Sr2HfSnO6 [I4/m] | GGA-PBEsol (remark: doubtful: it includes the strain energy of another functional's geometry) | energy of formation: -2.91 eV per atom
ZrMoH [Amm2] | PET-OMat-S (machine-learned potential) | energy of formation: -0.07 eV per atom
SrCu2As2 [P-3m1] | WC (remark: doubtful: it includes the strain energy of another functional's geometry) | energy of formation: -0.41 eV per atom
ordered In0.5Al0.5N [R-3m] | revPBE | energy of formation: -0.14 eV per atom
La2CoTiO6 [Fm-3m] | GGA-PBEsol | energy of formation: -2.87 eV per atom
HfNbCN [R3m] | PET-OMat-S (machine-learned potential) | energy of formation: -1.15 eV per atom
NiInSn [F-43m] | PET-OMat-S (machine-learned potential) | energy of formation: -0.20 eV per atom
Sc2GaAlO6 [Cm] | SevenNet-0+D3(BJ) (machine-learned potential) | energy of formation: -3.01 eV per atom
MgCdSn2O4 [Amm2] | GGA-PBE | energy of formation: -1.40 eV per atom
Co5Ag2Cu [P3m1] | PET-OMat-S (machine-learned potential) | energy of formation: 0.24 eV per atom
HfN [P63/mmc], started as P63/mmc | GGA-PBEsol | energy of formation: -1.95 eV per atom [expt.: HfN (NaCl type, Fm-3m): formation enthalpy -369.4 kJ/mol]
Cu2InGaO4 [P-3m1] | DFT-LDA | energy of formation: -1.36 eV per atom
Re4S2Se3Te3 [P3m1] | r2SCAN meta-GGA (remark: doubtful: it includes the strain energy of another functional's geometry) | energy of formation: -0.03 eV per atom
Ba3SrTa2O9 [P63/mmc] | GGA-PBEsol | energy of formation: -3.08 eV per atom
rock-salt ZrN | r²SCAN+rVV10 (remark: doubtful: it includes the strain energy of another functional's geometry) | energy of formation: -2.07 eV per atom [expt.: formation enthalpy -365.3 kJ/mol (fcc metal lattice, 298 K)]
NbNi3 [Pmmn] | GGA-PBEsol | energy of formation: -0.33 eV per atom [expt.: formation enthalpy -130 kJ/mol, or -0.33 eV per atom (give or take 0.049, by calorimetry)]
Pb2LaNbO6 [Pmm2] | GGA-PBE | energy of formation: -2.14 eV per atom
IrAl3 [R-3m] | r2SCAN meta-GGA | energy of formation: -0.38 eV per atom
Ti2VC2Si [P63mc] | GGA-PBE | energy of formation: -0.78 eV per atom
Cu3Au-type AuAg3 | revPBE+D3(BJ) (remark: doubtful: it includes the strain energy of another functional's geometry) | energy of formation: -0.05 eV per atom
MgNb2Se6 [P42/mnm] | GGA-PBEsol (remark: doubtful: it includes the strain energy of another functional's geometry) | energy of formation: -0.59 eV per atom
ordered ZnSe0.8Te0.2 [Imm2] | optB88-vdW | energy of formation: -0.67 eV per atom
Si2CGe [P-4m2] | GGA-PBE | energy of formation: 0.34 eV per atom
PtSe [Fm-3m] | GGA-PBEsol | energy of formation: -0.04 eV per atom
LaYRh6Al4 [P6/mmm] | WC (remark: doubtful: it includes the strain energy of another functional's geometry) | energy of formation: -0.87 eV per atom
ZrTiS2Se2 [P-3m1] | LAK (remark: doubtful: it includes the strain energy of another functional's geometry) | energy of formation: -1.46 eV per atom
CdSnO3 [Cm] | MACE-MPA-0 (machine-learned potential) | energy of formation: -1.47 eV per atom
CdZn4S5 [R3m] | GGA-PBE | energy of formation: -0.75 eV per atom
Pb4SSe3 [Pmmm] | PET-OMAD-S (machine-learned potential) | energy of formation: -0.53 eV per atom
MgMnO2 [P4/mmm] | GGA-PBEsol (remark: not the ground state) | energy of formation: -1.81 eV per atom
GaS [Fm-3m] | PBE+D3(BJ) | energy of formation: -0.53 eV per atom [expt.: GaS (P63/mmc): formation enthalpy -1.006 eV/atom (298 K)]
TaV [Cmmm] | r2SCAN meta-GGA (remark: doubtful: it includes the strain energy of another functional's geometry) | energy of formation: 0.09 eV per atom